DFT results

| formula | symmetry | system | theory | remark | result | measured |
|---|---|---|---|---|---|---|
| TiWAl6 | #123 | - | r²SCAN | without LO-TO splitting | highest-frequency Γ mode without LO–TO splitting 383 cm-1 | - |
| Zn5Hg2SeTe6 | #44 | - | r²SCAN | - | density ρ 6.343 g/cm^3; average nearest-neighbor distance 2.623 angstrom; lattice parameter a 4.358 angstrom; lattice constant b 30.63 angstrom; lattice parameter c 6.168 angstrom; avg. NN distance at the Zn site (4 neighbors) 2.624 angstrom | - |
| ZrNbSi4 | #38 | - | revPBE | - | density of electronic states g(E) within roughly 0.2 eV on either side of the Fermi level 0.472 states/eV per atom | - |
| B27 TiSi | - | +2% biaxial strain parallel to (100) | GGA-PBEsol | - | lattice parameter a 6.348 angstrom; lattice constant b 3.694 angstrom; lattice parameter c 5.064 angstrom; density ρ 4.249 g/cm^3; average nearest-neighbor distance 2.498 angstrom; minimum first-shell coordination distance d_min of Si 2.423 angstrom | TiSi (Pnma): a = 6.55, b = 3.64, c = 4.99 Å (published cell of synthetic TiSi, on the paper's own axes); unstrained TiSi (orthorhombic, Pnma): density 4.34 g/cm³ (printed as specific gravity) |
| NbAs | #194 | - | WC | - | atomic volume 17 A^3/atom | NbAs (I41md): volume 17.39 Å³/atom (diffraction) |
| SiC | #187 | P-6m2 symmetry prior to optimization | GGA-PBE | doubtful: it includes the strain energy of another functional's geometry | enthalpy of formation 0.2 eV atom⁻¹ | SiC (phase not stated): formation enthalpy -15 kcal/mol (298 K) |
| fcc Cu | - | under an applied pressure of 12 GPa | LAK | - | density of electronic states g(E) within roughly 0.2 eV on either side of the Fermi level 0.278 states/eV per atom; Fermi-surface average of v_F 11.64 10⁵ m/s; direction-averaged Drude plasma frequency 9.387 eV; direction-averaged ρλ 6.533 10⁻¹⁶ Ω m² | Cu (Fm-3m) at ambient pressure: plasma energy 8.8 eV (by fitting optical data) |
| PbZnSe2 | #160 | under an applied pressure of 3 GPa | GGA-PBEsol | - | atomic volume 27 A^3/atom | - |